First-principles data

| compound | symmetry | functional | result | measured |
|---|---|---|---|---|
| cubic potassium hexachlorotellurate | Fm3̄m | r²SCAN | mass density 2.64 g/cm3; energy relative to competing phases 18 meV atom⁻¹; cohesive energy Ec 2.75 eV per atom | K2TeCl6 (phase not stated): density 2.645 g/cm³ |
| lead fluoride | P3̄m1 | HSE06 | cell volume per atom 18.5 Å^3/atom | PbF2 (Fm-3m): volume 17.46 Å³/atom (diffraction) |
| CePd₃Si₂ | Imma | r²SCAN | cell volume per atom 17.2 Å^3/atom | - |
| PaUW₂B₆ | P6̄m2 | PBE | heat of formation -0.51 eV per atom | - |
| CsTaS₃ | Cmc2₁ | HSE06 | computed electronic band gap 1.26 eV | - |
| Na₂Cu₂TiS₄ | Cm | PBE | total magnetic moment per atom 0.00 Bohr magnetons per atom | - |
| SrCdSb2 | Imm2 | r2SCAN+rVV10 | mass density 6.24 g/cm3; cohesive energy Ec 2.92 eV per atom; density of states at the Fermi level 0.045 per eV per atom | - |
| Ag2ZrSe3 | P31m | r²SCAN | mass density 6.23 g/cm3; cohesive energy Ec 3.97 eV per atom | - |
| Y2Ni8Be9 | R-3m | r²SCAN | cell volume per atom 10.8 Å^3/atom | - |
| MgFeCo | Imma | PBE | total magnetic moment per atom 1.16 Bohr magnetons per atom | - |
| rock-salt magnesium selenide | Fm3̄m | r2SCAN+rVV10 | heat of formation -1.47 eV per atom | formation enthalpy -272 kJ/mol (NaCl type (B1), 298 K) |
| Li₂SmErTe₄ | R3̄m | optB86b-vdW | mass density 6.15 g/cm3; energy relative to competing phases 2 meV atom⁻¹ | - |
| Sr₃ThAs₂Te₂ | R3̄m | r2SCAN+rVV10 | cell volume per atom 32.7 Å^3/atom | - |
| Ga₃MoO₆ | P2₁/m | r2SCAN+U | cell volume per atom 11.2 Å^3/atom | - |
| potassium bisulfate | Pna2₁ | r²SCAN | cell volume per atom 13.3 Å^3/atom | KHSO4 (Pbca): volume 13.96 Å³/atom (294 K, diffraction) |
| MnVF₅ | C2/c | r2SCAN+U | heat of formation -3.06 eV per atom | - |